PBE+SOC gives MoWSi2C4 (space group P3m1) (1 + 1 superlattice) a D(E) averaged from about 0.4 eV below to about 0.4 eV above EF of 0.422 states/eV per atom.
DFT-PBEsol predicts that tetragonal ordered PbHf0.5Zr0.5O3 (space group No. 99) (superlattice with a 2 + 2 repeat) has a density ρ of 9.115 g cm⁻³, an average distance from each atom to its closest neighbor of 2.134 angstrom, a length of lattice vector a of 4.107 angstrom, a cell length c of 16.85 angstrom, a mean interatomic distance between hafnium and its 6 nearest neighbouring atoms of 2.077 angstrom and a mean interatomic distance between zirconium and its 6 nearest neighbouring atoms of 2.092 angstrom.
DFT (LDA) predicts that a sheet of PtS2 (two layers, parallel, S over a deeper S) has a theoretical lowest direct band-gap energy E_dir of 1.142 eV.
PBE+D3 predicts that orthorhombic K2TlInO2Se2 (space group No. 25) (superlattice with a 2 + 2 repeat) has a D(E) averaged from about 0.4 eV below to about 0.4 eV above EF of 0.218 states/eV per atom.
DFT-PBE gives TaNbCN (space group P3m1) (2 + 2 superlattice) an atomic volume of 11 Å³ per atom.
PET-MAD-S 1.6 (machine-learned potential) predicts that HfZrTi2N2 (space group Pm) (1 + 1 superlattice) has a formation energy per atom of -1.4 eV atom⁻¹.
r2SCAN+D3(BJ) gives a 2D slab of BiSbSeTe2 a length of lattice vector a of 4.235 angstrom, an average distance from each atom to its closest neighbor of 3.009 angstrom and a thickness d from the bottommost to the topmost atom of 7.153 angstrom.
DFT-PBE predicts that tetragonal TiCo2Al (space group No. 123) has a formation energy per atom of -0.5 eV atom⁻¹. As measured, TiCo2Al (Fm-3m) has a formation enthalpy of -220 kJ/mol (powder, 298 K, high-temperature direct synthesis calorimetry).